Computed values

| Crystal | Symmetry | System | Functional | Remark | Result | lab value |
|---|---|---|---|---|---|---|
| tetragonal Cu1 Ga3 La1 | I4mm, tetragonal | uniaxially strained by +1% along [110] | r2SCAN | - | lattice constant a 4.305 Å; lattice constant c 10.34 Å; density 7.134 g/cm³; mean distance to the nearest neighbour 2.585 Å; shortest distance from Ga to its first shell of neighbours 2.411 Å; longest distance from Ga to its first shell of neighbours 2.670 Å | unstrained Cu1 Ga3 La1 (I4mm): a = 4.284, c = 10.448 Å (293 K, diffraction) |
| trigonal Hg5 Pb1 S4 Se2 | P3m1, trigonal | - | PET-OMat-S (machine-learned potential) | - | volume 29.5 Å³ per atom | - |
| trigonal Li4 Na2 O6 U1 | P$\bar{3}$m1, trigonal | - | GAM | - | calculated band gap 1.81 eV | - |
| rhombohedral ZnSe (zinc selenide) | R$\bar{3}$m, rhombohedral | - | r²SCAN+D3(BJ) | - | mean electron effective mass 0.22 electron masses | ZnSe (zincblende, F-43m): electron mass 0.17 m_e (300 K, density-of-states) |
| trigonal In1 Ni2 Sn2 | P3m1, trigonal | - | PBEsol | - | volume 17.8 Å³ per atom | - |
| trigonal Au1 Cu1 Pd2 Sn4 | P$\bar{3}$m1, trigonal | in the unit cell of Co$_{2}$AuCuSn$_{4}$ | PET-OMat-S (machine-learned potential) | - | bulk modulus 146 GPa | - |
| monoclinic Au4 V1 | C2/m, monoclinic | +2.4% shear, axes [010] and [100] | HSE06 | doubtful: the result may have an error that comes from the set-up or the analysis | largest spin moment on one atom 2.558 μB | unstrained Au4 V1 (I4/m): ordered moment 1 μB (for V, pulsed-field magnetization) |
| SrBiFeNbO6 | R3 | - | PET-OMat-S (machine-learned potential) | - | volume 13.9 Å³ per atom | - |
| CoPtCu5 | R3m | - | PBEsol | - | volume 12.0 Å³ per atom | - |
| ZnAg7 | Fm-3m | - | GFN1-xTB (tight binding) | - | bulk modulus 92 GPa | - |
| orthorhombic Co1 In2 | Cmc2$_{1}$, orthorhombic | P = 7.5 GPa | HSE06 | - | calculated band gap 0.00 eV | - |
| LaYTi2O6 | P4/mmm | - | mBEEF | - | formation energy -3.33 eV per atom | - |
| rhombohedral Al5 Ga2 P7 | R3m, rhombohedral | - | LDA | doubtful: it includes the strain energy of another functional's geometry | formation energy -0.55 eV per atom | - |
| orthorhombic Co2 Fe4 Ni1 Pd1 | Amm2, orthorhombic | - | EAM (force field) | doubtful: it relaxed to a cell whose proportions differ from the given one's by over 8% | shear modulus (Hill average) 60.21 GPa; Young's modulus (Hill average) 161.8 GPa; Poisson's ratio (Hill average) 0.344; longitudinal speed of sound in a polycrystal 5.344 km/s; transverse speed of sound in a polycrystal 2.607 km/s; elastic Debye temperature 382.3 K | - |
| FeCo9Pt2 | P3m1 | - | LDA | doubtful: it includes the strain energy of another functional's geometry | formation energy 0.09 eV per atom | - |
| tetragonal Fe1 Ir1 Sc2 | P4/mmm, tetragonal | - | LDA | - | net magnetic moment 0.13 μB per atom | - |